DFT results

| formula | space group | system | lab value | functional | result |
|---|---|---|---|---|---|
| Lu2NiSn6 | Cmmm | - | volume 23.24 Å³/atom (diffraction) | r2SCAN | average volume per atom 23.4 Å3/atom |
| kesterite Cu2ZnSiS4 | I-4 | Ni on Cu's site | - | r²SCAN, against HSE06's band edges | donor ionization energy ΔED from the conduction band edge 2.24 eV; acceptor ionisation energy (EA − EV) 2.21 eV; deepest defect transition level, from the nearer of the VBM and CBM 0.78 eV; acceptor PL peak energy 2.00 eV; classical capture barrier 4.79 eV |
| Si39P2Se40S39 | No. 1 | - | - | vdW-DF3-opt2 | average volume per atom 24.4 Å3/atom |
| ScMoGe | No. 62 | - | - | PBEsol | ρph(300 K) along the most conductive axis 22.56 μΩ-cm; resistivity anisotropy ρ_max/ρ_min 2.09; phonon contribution to the electrical resistivity at 77 K (Ziman formula) 3.71 μΩ-cm; relative temperature coefficient of the electron-phonon resistivity, d(ln ρ)/dT, at 300 K 0.381 % per K; Drude relaxation time at 300 K 17.7 fs; plasma frequency (PBEsol) 2.94 eV |
| ZnHf(BO3)2 | No. 148 | - | - | HSE06 | calculated Eg (direct) 6.65 eV; mass per unit volume 6.06 g/cm³ |
| MgBe7Si8P16(112) slab | No. 81 | - | - | r2SCAN | E_surf 1.16 J/m2 |
| Sc3ZrN4 | No. 139 | - | - | r2SCAN | bulk modulus K 228 GPa |
| Ti4Au4N3 | No. 166 | - | - | r2SCAN | average volume per atom 13.1 Å3/atom |
| Ba2In2Ta2O9 | No. 164 | - | - | G0W0 from r²SCAN (with r²SCAN's spin-orbit coupling added) | calculated lowest direct G₀W₀ quasiparticle gap including SOC 3.63 eV; calculated direct QP gap minus fundamental QP gap (G_0W_0, SOC included) 0.23 eV |
| Y2ReIr3 | No. 166 | - | - | r2SCAN | formation energy -0.74 eV atom⁻¹ |
| Al3Se2S | C2/m | - | - | HSE06 | calculated Eg (direct) 2.67 eV; calculated electronic band gap Eg with SOC included 2.51 eV; mass per unit volume 2.79 g/cm³; E_hull (compound itself excluded from the hull) 9 meV/atom |
| Sc5Zr2Ta3Os10 | C2/m | - | - | r2SCAN | shear modulus of elasticity 121 GPa; E 308 GPa |